{"compound": "orthorhombic Al2Cu2Rh3Ni", "space_group": "Fmm2, No. 42", "method": "DFT-PBEsol", "enthalpy of formation [eV atom⁻¹]": -0.3}
{"compound": "trigonal Sc3GaB5Al3N12", "space_group": "P31m, No. 157", "method": "MACE-MPA-0 (machine-learned potential)", "enthalpy of formation [eV atom⁻¹]": -0.9}
{"compound": "orthorhombic Al3YN4", "space_group": "Pmmm, No. 47", "method": "DFT (LDA)", "enthalpy of formation [eV atom⁻¹]": -1.5}
{"compound": "monoclinic WZrO4", "space_group": "Pc, No. 7", "method": "DFT-r2SCAN", "enthalpy of formation [eV atom⁻¹]": -2.7}
{"compound": "orthorhombic W3V2ZrSi3", "space_group": "Amm2, No. 38", "method": "DFT-r2SCAN", "enthalpy of formation [eV atom⁻¹]": -0.3}
{"compound": "TaVTe5Se3", "space_group": "P1", "method": "DFT-PBEsol", "remark": "doubtful: it includes the strain energy of another functional's geometry", "enthalpy of formation [eV atom⁻¹]": -0.3}
{"compound": "orthorhombic ordered Ge0.5Si0.5O2", "space_group": "Pmn21, No. 31", "method": "DFT-PBE", "remark": "doubtful: it includes the strain energy of another functional's geometry", "enthalpy of formation [eV atom⁻¹]": -2.0}
{"compound": "La2OS2", "space_group": "Pnma", "method": "DFT-PBEsol", "enthalpy of formation [eV atom⁻¹]": -2.7}
{"compound": "orthorhombic CdZnBe6O8", "space_group": "Imm2, No. 44", "method": "vdW-DF", "enthalpy of formation [eV atom⁻¹]": -2.3}
{"compound": "LiCu3", "space_group": "I4/mmm", "method": "PET-MAD-S 1.6 (machine-learned potential)", "enthalpy of formation [eV atom⁻¹]": 0.0}
{"compound": "tetragonal GaMoAs", "space_group": "I4mm, No. 107", "method": "DFT-PBEsol", "enthalpy of formation [eV atom⁻¹]": -0.3}
{"compound": "Ge2Bi3SbTe8", "space_group": "Pm", "method": "rev-vdW-DF2", "enthalpy of formation [eV atom⁻¹]": -0.2}
{"compound": "CuS2", "space_group": "Pa-3", "method": "SevenNet-l3i5 (machine-learned potential)", "enthalpy of formation [eV atom⁻¹]": -0.1}
{"compound": "rhombohedral InYN2", "space_group": "R-3m, No. 166", "method": "PET-OMAD-S (machine-learned potential)", "enthalpy of formation [eV atom⁻¹]": -0.9}
{"compound": "tetragonal SnO2", "space_group": "P42/nmc, No. 137", "method": "DFT-r2SCAN", "remark": "doubtful: it includes the strain energy of another functional's geometry", "enthalpy of formation [eV atom⁻¹]": -1.7, "expt.": "SnO2 (rutile, P42/mnm): formation enthalpy -138.8 kcal/mol"}
{"compound": "InTe-I", "method": "DFT-PBE", "enthalpy of formation [eV atom⁻¹]": -0.3, "expt.": "formation enthalpy -71.2 kJ/mol, or -0.369 eV/atom (298.15 K, direct synthesis in a calorimetric bomb)"}
{"compound": "orthorhombic SnGeSi2O8", "space_group": "Pmmm, No. 47", "method": "DFT-PBEsol", "enthalpy of formation [eV atom⁻¹]": -2.1}
{"compound": "orthorhombic Al3As2Sb", "space_group": "Imm2, No. 44", "method": "DFT-PBEsol", "enthalpy of formation [eV atom⁻¹]": -0.3}
{"compound": "monoclinic InAlSc3N5", "space_group": "Cm, No. 8", "method": "TPSS", "remark": "doubtful: it includes the strain energy of another functional's geometry", "enthalpy of formation [eV atom⁻¹]": -1.3}
{"compound": "monoclinic Ta2InLuO8", "space_group": "P2, No. 3", "method": "DFT-r2SCAN", "enthalpy of formation [eV atom⁻¹]": -3.1}
{"compound": "CsCl-type NiBe", "method": "DFT (LDA)", "remark": "doubtful: it includes the strain energy of another functional's geometry", "enthalpy of formation [eV atom⁻¹]": -0.5}
{"compound": "monoclinic InSc2N3", "space_group": "C2/m, No. 12", "method": "WC", "remark": "doubtful: it includes the strain energy of another functional's geometry", "enthalpy of formation [eV atom⁻¹]": -1.3}
{"compound": "orthorhombic ordered SnS1.5Se0.5", "space_group": "Pmc21, No. 26", "method": "PBE+D3(BJ)", "enthalpy of formation [eV atom⁻¹]": -0.5}
{"compound": "orthorhombic NiTiGe2", "space_group": "Pmn21, No. 31", "method": "DFT-PBEsol", "remark": "doubtful: it includes the strain energy of another functional's geometry", "enthalpy of formation [eV atom⁻¹]": -0.4}
{"compound": "hexagonal HgK2As", "space_group": "P63/mmc, No. 194", "method": "DFT-PBEsol", "enthalpy of formation [eV atom⁻¹]": -0.2}
{"compound": "rhombohedral SnBi4Ge3O14", "space_group": "R-3m, No. 166", "method": "DFT-PBE", "enthalpy of formation [eV atom⁻¹]": -1.4}
{"compound": "monoclinic PtSnZr2S8", "space_group": "C2/m, No. 12", "method": "PET-OMat-S (machine-learned potential)", "remark": "doubtful: it includes the strain energy of another functional's geometry", "enthalpy of formation [eV atom⁻¹]": -0.9}
{"compound": "Mg3ZnF8", "space_group": "Immm", "method": "SevenNet-l3i5+D3(BJ) (machine-learned potential)", "enthalpy of formation [eV atom⁻¹]": -3.3}
{"compound": "hexagonal AgCs5Se3", "space_group": "P-62m, No. 189", "method": "DFT-r2SCAN", "remark": "doubtful: it includes the strain energy of another functional's geometry", "enthalpy of formation [eV atom⁻¹]": -1.0}
{"compound": "half-Heusler PtHfGe", "method": "PET-MAD-S 1.6 (machine-learned potential)", "enthalpy of formation [eV atom⁻¹]": -1.1}
{"compound": "SiMoN2H4", "space_group": "Amm2", "method": "rev-vdW-DF2", "enthalpy of formation [eV atom⁻¹]": 0.1}
{"compound": "CrB-type VB", "method": "SevenNet-0 (machine-learned potential)", "enthalpy of formation [eV atom⁻¹]": -0.9, "expt.": "formation enthalpy -0.718 eV/atom (298 K)"}